compound; symmetry; case; theory; remark; result; experiment
Mg2Rh; C2/c; -; HISS; -; DOS within ~0.2 eV of E_F 0.328 states/eV per atom; -
PdAl2; Fm-3m; +2.4% biaxial strain in the (001) plane; MEAM (force field); -; minimum optical phonon frequency ω_min at the Γ point (imaginary modes negative) 203.8 cm-1; -
SrNiSi3; Fmm2; -; HSE12s; -; average volume per atom 17 Å³/atom; -
Ti3MoSi2; #42; -; PBEsol+DMFT; -; "largest lasting magnetic moment of any d shell in the paramagnetic regime 0.132 μ_B; instantaneous d-shell moment (maximum over sites) 1.766 μ_B; mass enhancement m*/m 1.160"; -
NaAlAsH; P63mc; +1% uniaxial strain along [11-20]; r2SCAN; -; "lattice constant a 3.988 angstrom; lattice constant c 10.78 angstrom; calculated density 2.799 g/cc; mean nearest-neighbour distance 2.052 angstrom; shortest bond length from Al to its first coordination sphere 1.656 angstrom; distance from Al to its farthest first-shell neighbor 1.656 angstrom"; -
HfZrCo4; F-43m; -; LDA; -; E_form -0.5 eV atom⁻¹; -
MgCd5S6; #8; -; PBEsol; -; "minimum optical phonon frequency ω_min at the Γ point (imaginary modes negative) 43.05 cm-1; mean electronic dielectric constant ε_∞ 5.864; mean long-wavelength refractive index 2.422"; -
Ba2Mg2O2SeTe; #156; -; r2SCAN+D3(BJ); -; average volume per atom 25 Å³/atom; -
PbGe2Si2; #160; constrained to the SnGe2Si2 lattice; r2SCAN; -; DOS within ~0.2 eV of E_F 0.049 states/eV per atom; -
TiRh4Pt; #216; -; PBEsol; -; "DOS within ~0.2 eV of E_F 1.519 states/eV per atom; isotropic shear modulus μ (Hill approximation) 95.36 GPa; modulus of elasticity (Hill average) 253.2 GPa; elastic constant C11 355.2 GPa; elastic constant C12 189.5 GPa; elastic constant C44 104.7 GPa"; -
ZrPd3; #221; constrained to the TiPd3 lattice; optPBE-vdW; -; minimum optical phonon frequency ω_min at the Γ point (imaginary modes negative) 156.9 cm-1; -
Sc3AgIr2; #164; -; PET-OMAD-S (machine-learned potential); -; "isotropic shear modulus μ (Hill approximation) 45.42 GPa; modulus of elasticity (Hill average) 122.7 GPa; maximum zone-centre phonon frequency ω_max of the modelled cell 271.1 cm-1; energy of mixing ΔE_mix (reference states: ScIr and ScAg, both in space group Pm-3m) -10.40 meV/atom; Poisson's ratio ν_H in the Hill approximation 0.351; isotropic aggregate V_P 4.405 km s⁻¹"; -
LaNbO4; #13; -; HSE06; -; computed E_gap 4.9 eV; LaNbO4 (monoclinic fergusonite, C2/c): band gap 4.35 eV (powder, UV-vis diffuse reflectance)
CaBi2SnO6; #146; -; PBEsol; -; low-frequency dielectric constant 36; -
Ti3Mo4; R-3m; -; r2SCAN; -; average volume per atom 16 Å³/atom; -
Pr2Zn2Al4SiGe; #38; -; PBEsol+SOC; -; computed E_gap 0.0 eV; -
TlCdRhCl6; P312; -; PBEsol; -; "elastic constant C33 21.09 GPa; elastic constant C44 8.73 GPa; Poisson's ratio ν_H in the Hill approximation 0.338; isotropic aggregate V_P 2.772 km s⁻¹; transverse sound velocity v_t of the polycrystalline aggregate 1.373 km s⁻¹; Debye temperature Θ_D from the average sound velocity 152.0 K"; -
BaSe3; P-421m; at 0.5 GPa; ωB97X; -; computed E_gap 6.7 eV; BaSe3 (P-421m) at ambient pressure: band gap 1.6 eV (powder, optical absorption edge)
RbCdGaBr6; #149; -; PBEsol; without LO-TO splitting; top zone-centre optical mode 200 cm-1; -
MgCdZnO3; #164; -3% [0001] uniaxial strain; r2SCAN; -; "minimum optical phonon frequency ω_min at the Γ point (imaginary modes negative) 65.27 cm-1; mean electronic dielectric constant ε_∞ 4.401; mean long-wavelength refractive index 2.098"; -
LaTaNbCu2; #119; constrained to the LaTaNbIr2 lattice; M11-L; -; DOS within ~0.2 eV of E_F 1.339 states/eV per atom; -
In5N4P; #160; -0.75% [0001] uniaxial strain; PET-OMat-S (machine-learned potential); without LO-TO splitting; top zone-centre optical mode 538 cm-1; -
Rh; I4/mmm; -; PBEsol; -; average volume per atom 14 Å³/atom; Rh (Fm-3m): volume 13.75 Å³/atom (diffraction)
Pt8Co2ZnHg; #139; -; MACE-MPA-0 (machine-learned potential); -; "isotropic shear modulus μ (Hill approximation) 66.77 GPa; modulus of elasticity (Hill average) 181.4 GPa; elastic constant C11 278.7 GPa; elastic constant C12 187.8 GPa; elastic constant C13 177.2 GPa; elastic constant C33 284.4 GPa"; -